Calculations on tetragonal SnCr2Te4 (space group I41/amd, tetragonal) with DFT (r2SCAN) (remark: doubtful: the moment doesn't fit the electron count, so bands are partly filled on this k-mesh) yield a largest single-site spin moment (m_max) of 3.518 μB.
In experiments on undoped GaTaO4 (P2/c), the band gap is 4.61 eV (powder, diffuse reflectance). With hybrid DFT (HSE06), we obtain for a fluorine dopant on an oxygen site (next to 1 Ga and 2 Ta) in orthorhombic gallium tantalate (GaTaO4) (space group Cmmm, orthorhombic) (1-in-16 replacement) a calculated max. energy gap near E_F of 2.567 eV, a calculated energy of the lowest unoccupied state relative to the highest occupied state of 1.018 eV, a total magnetization of the cell of 1 μB and a largest single-site spin moment (m_max) of 0.209 μB.
Calculations on tetragonal Na3GaI4 (space group I4/mmm, tetragonal) with MACE-MPA-0 (machine-learned potential) yield a lowest zone-center optical phonon frequency (negative if imaginary) of 34.18 cm⁻¹.
With DFT (r2SCAN), we obtain for Sc6Zr2O (space group C2/m) a density of states within about 0.2 eV of the Fermi energy of 1.404 states/eV per atom.
With hybrid DFT (HSE06), we obtain for the tetragonal Ta4Mo (100) surface (space group I4/m, tetragonal) (14.6 Å thin film) a calculated E_g of 0.00 eV.
With LAK, we obtain for a gold dopant on an aluminum site in TiSi2-type RuAl2 (1-in-16 replacement) (remark: doubtful: it includes the strain energy of another functional's geometry) an energy of substitution of 2.69 eV.
Calculations on the monoclinic Sr2CuP2O8 (001) surface (space group C2/m, monoclinic) (18.8 Å thin film) with r²SCAN+D3(BJ)-ATM (remark: not the ground state) yield a conduction band minimum below the vacuum level of 4.58 eV.
Calculations on the calcium carbonate-IIIb (010) surface (12.1 Å thin film) with DFT (LDA) yield a calculated E_g of 4.39 eV.
Calculations on an arsenic dopant on a tin site in D019 Ti3Sn (1-in-6 replacement) with PET-OMAD-S (machine-learned potential) yield an energy of substitution of -0.59 eV.
With HSE06+D3, we obtain for a sheet of SrHI (space group P4/nmm) (1 layer) a calculated E_g of 4.98 eV.
With DFT (LDA), we obtain for a neutral germanium vacancy defect (next to 2 Ge and 2 Si) in monoclinic GeSi2 (space group P21/m, monoclinic) (supercell size: 48 atoms) (remark: doubtful) a total magnetization of the cell of 0.213 μB and a largest single-site spin moment (m_max) of 0.020 μB.
Calculations on rhombohedral YTaN2 (space group R-3m, rhombohedral) with DFT-PBEsol yield an E_f of -1.56 eV/atom.
With DFT-PBEsol, we obtain for a silver dopant on a nickel site in trigonal IrCoNiAl3 (space group P3m1, trigonal) (1-in-6 replacement) a length of lattice vector a of 4.129 Å, a unit-cell parameter c of 5.069 Å, a mean dopant–neighbour distance over the 14 closest atoms of 2.746 Å and a ΔV_atom/V_atom of 1.726 %.
With MEAM (force field), we obtain for the tetragonal Pt4Ni (110) surface (space group I4/m, tetragonal) (12.9 Å thin film) an E_surf of 2.46 J/m2.
Calculations on monoclinic Tl2WCl4Br2 (space group C2/m, monoclinic) with r²SCAN+SOC yield a density of states within about 0.4 eV of the Fermi energy of 0.681 states/eV per atom.
With hybrid DFT (HSE06), we obtain for hexagonal CaCdPH (space group P63mc, hexagonal) an average volume per atom of 19.1 A^3/atom.
Calculations on the tetragonal CaMgYZn (110) surface (space group P4mm, tetragonal) (5.0 Å thin film) with hybrid DFT (HSE06) yield a calculated E_g of 0.00 eV.
With HISS, we obtain for the tetragonal Nb4W5 (100) surface (space group I4/mmm, tetragonal) (19.2 Å thin film) a calculated E_g of 0.00 eV.
Calculations on a silver dopant on a magnesium site in tetragonal MgHfAl2 (space group P4/mmm, tetragonal) (1-in-8 replacement) with OFR2 (remark: doubtful: it includes the strain energy of another functional's geometry) yield an energy of substitution of -0.21 eV.
With MS2, we obtain for rhombohedral Sb4SiSe2S6 (space group R3m, rhombohedral) a directionally averaged hole effective mass (harmonic mean) of 0.675 m_e, a median optical transition energy of 3.744 eV and an E_mix (ref. Sb4SiSe8 and Sb4SiS8, both F-43m) of 2.844 meV atom⁻¹.
Calculations on a bromine dopant on a chlorine site in trigonal Cs2LiRhCl6 (space group P-3m1, trigonal) (1-in-18 replacement) with r²SCAN+D3(BJ) yield an energy of substitution of 0.35 eV.
With DFT-PBEsol, we obtain for orthorhombic MgHf2O5 (space group Cmcm, orthorhombic) an average volume per atom of 13.1 A^3/atom.
Calculations on the tetragonal YZrBi (100) surface (space group P4/nmm, tetragonal) (4.3 Å thin film) with N12 yield a calculated E_g of 0.00 eV.
Calculations on a neutral iron vacancy defect in orthorhombic CaFe2Al3 (space group Cmcm, orthorhombic) (supercell size: 24 atoms) with SOGGA yield a density of states within about 0.4 eV of the Fermi energy of 0.766 states/eV per atom, a spin polarisation of the electronic states near the Fermi level of -23.79 %, a total magnetization of the cell of 9.429 μB and a largest single-site spin moment (m_max) of 1.581 μB.
Calculations on hexagonal SrCo3B2 (space group P6/mmm, hexagonal) with DFT (r2SCAN) yield a density of states within about 0.4 eV of the Fermi energy of 0.395 states/eV per atom.
Calculations on the trigonal KScSe2 (11-20) surface (space group P-3m1, trigonal) (13.7 Å thin film) with LAK (remark: doubtful: it includes the strain energy of another functional's geometry) yield an E_surf of 0.56 J/m2.
Calculations on triclinic La6As3TeSe2 (space group P-1, triclinic) with DFT-PBEsol yield a density of states within about 0.4 eV of the Fermi energy of 0.414 states/eV per atom.
With PBEsol+DMFT, we obtain for MnFe3Ni (space group R3m) a highest long-lived on-site d-electron moment in the paramagnetic (PM) phase of 0.881 μB, a maximum short-time (τ = 0) d-shell moment of 2.181 μB and a ratio of the quasiparticle effective mass to the band mass of 1.971.
Calculations on rhombohedral Ba2SrV2O8 (space group R-3m, rhombohedral) with DFT-PBEsol yield an E_f of -2.87 eV/atom.
With rVV10, we obtain for monoclinic La2PtSn2 (space group C2/m, monoclinic) a density of states within about 0.2 eV of the Fermi energy of 0.635 states/eV per atom.
With r²SCAN+D3(BJ), we obtain for an yttrium dopant on a zirconium site in monoclinic zirconium trisulfide (ZrS3) (space group P21/m, monoclinic) (1-in-8 replacement) a total magnetization of the cell of 0.997 μB and a largest single-site spin moment (m_max) of 0.079 μB.
Calculations on hexagonal Ta4Cu3 (space group P6/mmm, hexagonal) with PET-OMAD-S (machine-learned potential) yield a polycrystalline shear modulus in the Voigt-Reuss-Hill approximation of 80.87 GPa, a VRH-averaged elastic modulus E of 211.6 GPa, an elastic stiffness constant C11 of 297.1 GPa, an elastic stiffness constant C12 of 148.4 GPa, an elastic stiffness constant C13 of 101.0 GPa and an elastic stiffness constant C33 of 363.3 GPa.